DFT results

TmAgS2 (Pmc2_1, #26) by r2SCAN+rVV10 -> ΔEf -1.36 eV/atom
Na4BaSbP (R3m, #160) by r²SCAN -> ΔEf -0.70 eV/atom
MoO3 (P31m) by r²SCAN -> ΔEf -2.06 eV/atom [measured: MoO3 (Pnma): formation enthalpy -745.3 kJ/mol (298 K, Kubaschewski thermochemical tables)]
wulfenite (PbMoO4) by HSE -> ΔEf -1.78 eV/atom [measured: formation enthalpy -1.817 eV/atom (wulfenite, 298.15 K)]
Ni2PtGa3 (Cmmm, #65) by r²SCAN -> ΔEf -0.49 eV/atom
AgCuI2 (F-43m, #216) by r2SCAN+D4 -> ΔEf -0.20 eV/atom
Na2LiRhH6 (P-3m1) by r2SCAN+rVV10 -> ΔEf -0.43 eV/atom
Ca2IrH4 (I4/mmm) by GGA-PBEsol -> ΔEf -0.64 eV/atom
LiGaO2 (I4_1/amd, #141) by r²SCAN -> ΔEf -2.14 eV/atom
Sc2CoCu (Fm-3m) by r2SCAN+rVV10 -> ΔEf -0.25 eV/atom
TlCrS2 (R-3m, #166) by r2SCAN+rVV10 -> ΔEf -0.84 eV/atom
KAgBi2S4 (R-3m) by r²SCAN -> ΔEf -0.62 eV/atom
Zr5AlC3H (P3m1, #156) by r²SCAN -> ΔEf -0.83 eV/atom
HfGe2O6 (P-31m) by r2SCAN+rVV10 -> ΔEf -2.54 eV/atom
Li5P (P6/mmm) by r²SCAN -> ΔEf -0.45 eV/atom
ThPdAs2 (P4/nmm) by r²SCAN -> ΔEf -1.05 eV/atom
AgSiF5 (I-4, #82) by r2SCAN+rVV10 -> ΔEf -2.76 eV/atom
Ga2Al4Si5P5 (R3m, #160) by r²SCAN -> ΔEf -0.40 eV/atom
LiCaAl2Si2 (P6_3/mmc, #194) by GGA-PBEsol -> ΔEf -0.25 eV/atom
InBi (Pm-3m, #221) by r2SCAN+rVV10 -> ΔEf 0.09 eV/atom
RbSbO3 (I4_1md, #109) by r²SCAN -> ΔEf -1.70 eV/atom
eta carbide (Fe2C) by r²SCAN -> ΔEf 0.20 eV/atom [measured: Fe2C (phase not stated): formation enthalpy 0.0712 eV/atom (298 K)]
AgOCN (P2_1/m, #11) by r2SCAN+rVV10 -> ΔEf -0.29 eV/atom [measured: formation enthalpy -22.8 kcal/mol (cyanate, 298 K)]
AgMo3Te3 (P6_3/m, #176) by r2SCAN+rVV10 -> ΔEf -0.15 eV/atom
SrCu2 (P6/mmm) by r2SCAN+rVV10 -> ΔEf -0.01 eV/atom
L12 ScIn3 by r2SCAN+rVV10 -> ΔEf -0.41 eV/atom
MgNH (P3m1) by r²SCAN -> ΔEf -0.54 eV/atom
CaScIr5P2 (P4/mmm, #123) by GGA-PBEsol -> ΔEf -0.86 eV/atom
Ac2BiPo (R-3m, #166) by r²SCAN -> ΔEf -1.41 eV/atom
Cu2ZnSiS4 (Pmn2_1, #31) by r²SCAN -> ΔEf -0.68 eV/atom
Bi3CdO5I (P2_1, #4) by r2SCAN+D4 -> ΔEf -1.22 eV/atom
Lu3In (P6_3/mmc, #194) by r²SCAN -> ΔEf -0.30 eV/atom